Computed values

PET-OMat-S+D3(BJ) (machine-learned potential) predicts that BaFeSeO6 (P312) has a stiffness matrix element C44 of 38.04 GPa, an isotropic Poisson ratio (VRH) of 0.335, a polycrystalline P-wave velocity of 5.455 km s⁻¹, a polycrystalline shear wave velocity of 2.715 km s⁻¹ and a Debye temperature from elastic constants of 374.4 K.
r2SCAN predicts that In3P2Sb (No. 139) (at 3 gigapascals) has a unit-cell edge length a of 4.007 Å, a c lattice constant of 16.82 Å, a density ρ of 6.497 g/cm³, a mean nearest-neighbour distance of 2.701 Å, a shortest Sb–neighbor distance in the first coordination shell of 2.833 Å and a longest center-to-vertex distance in the Sb coordination polyhedron of 2.960 Å.
PET-OMat-S (machine-learned potential) gives Sn3InAu3 (No. 148) an incompressibility of 49 GPa.
PET-OMAD-S (machine-learned potential) gives FeSi-type RuSi (P213) (+1.6% uniaxial strain along [110]) an atomic volume of 13 A^3/atom.
LDA gives GaAlS2Te (No. 44) (remark: doubtful: it includes the strain energy of another functional's geometry) an energy per atom referenced to the Pmm2 atomic arrangement of 0.040 meV/atom.
r2SCAN gives zinc-blende CaAs an enthalpy of formation of -0.4 eV/atom.
rVV10 gives C7H3ClN2O2 (P-1) (remark: doubtful) a directional harmonic mean hole mass ⟨1/mh*⟩⁻¹ of 3.907 m_0.
MN12-SX gives Cr4BC (No. 97) ((001) biaxial strain, ε = +1.6%) a calculated band gap Eg of 0.0 eV.
SOGGA gives AuUSb2 (No. 129) ((001) biaxial strain, ε = +2%) a magnetic moment per atom of 0.0 μB/atom. Experiment gives unstrained AuUSb2 (P4/nmm) a saturation moment per atom of 0.2 μB (1.9 K, spontaneous magnetization).
PBEsol gives InB3N3P (Amm2) (remark: doubtful) a R(589 nm) of 33.69 % and a refractive index at a wavelength of 589 nm of 2.664.
N12 predicts that GeCu2O4 (C2/c) has a highest spin magnetic moment among all atomic sites of 0.528 μB. In the lab, GeCu2O4 (I41/amd) shows an ordered moment of 0.89 μB (for Cu, roughly, at 2 K, by neutron diffraction, on a powder).
LDA predicts that Co2Pt2Ni3Al7 (P4/mmm) (remark: doubtful: it includes the strain energy of another functional's geometry) has an enthalpy of formation of -0.8 eV/atom.
PBEsol gives Co5Mo (No. 65) ((100) biaxial strain, ε = -3%) an atomic volume of 11 A^3/atom.
r2SCAN+D3(BJ) gives As4Se2S3 (No. 15) (-2.4% [100] uniaxial strain) (remark: doubtful) an extinction coefficient κ (λ = 589 nm) of 0.909.
PET-OMat-S (machine-learned potential) predicts that Pt2SnSSe5 (No. 156) (remark: doubtful: it includes the strain energy of another functional's geometry) has an enthalpy of formation of -0.4 eV/atom.
AM05 predicts that Ti2Al3Co3 (R-3m) has a calculated band gap Eg of 0.0 eV.
r2SCAN predicts that Sn3PdAgAu7 (No. 44) has an enthalpy of formation of -0.1 eV/atom.
HSE06+D3 gives C6Br4O6Ru2 (No. 12) (applied [100]–[010] shear of +2.4%) (remark: doubtful) a directional harmonic mean hole mass ⟨1/mh*⟩⁻¹ of 5.048 m_0.
SCAN+rVV10 gives MnGeO2 (No. 36) a calculated band gap Eg of 1.2 eV.
HSE06+D3 predicts that ordered BBr1.5I1.5 (No. 174) (at 1 gigapascals) has a calculated band gap Eg of 3.5 eV.
PBEsol gives Al4Pt2Co (No. 12) an enthalpy of formation of -0.6 eV/atom.
PBEsol gives RuZrSi (No. 62) (-1.2% [001] uniaxial strain) an atomic volume of 16 A^3/atom. Experiment gives unstrained RuZrSi (P-62m) a volume of 15.78 Å³/atom (diffraction).
PET-OMat-S (machine-learned potential) predicts that BSiAsN4 (R3) has a Hill shear modulus of 75.44 GPa, a Hill-averaged Young's modulus of 198.5 GPa, a stiffness matrix element C11 of 368.9 GPa, a stiffness matrix element C12 of 96.05 GPa, a stiffness matrix element C13 of 96.56 GPa and a stiffness matrix element C33 of 303.9 GPa.
HSE06 gives Ag2AuGaF6 (C2/m) a calculated band gap Eg of 2.6 eV.